Simulation summary

PET-OMAD-S (machine-learned potential) predicts that rutile SnO2 (P4_2/mnm, tetragonal) has a stiffness matrix element C44 of 87.47 GPa, a ν (Hill average) of 0.381, an aggregate compressional wave velocity VP of 5.980 km/s, a speed of sound (shear waves, polycrystal) of 2.619 km/s and an elastic-constant Debye temperature TD of 382.6 K. In the lab, it shows a C44 of 103.1 GPa (single crystal, 300 K), a Poisson's ratio of 0.29 (298 K), a longitudinal speed of sound of 6.95 km/s (cassiterite), a transverse speed of sound of 3.809 km/s (single crystal, Voigt-Reuss-Hill average of ultrasonic elastic constants) and a Debye temperature of 570 K.
DFT-PBEsol predicts that Ga1 In5 P6 (P31m, trigonal) has a formation enthalpy of -0.23 eV per atom.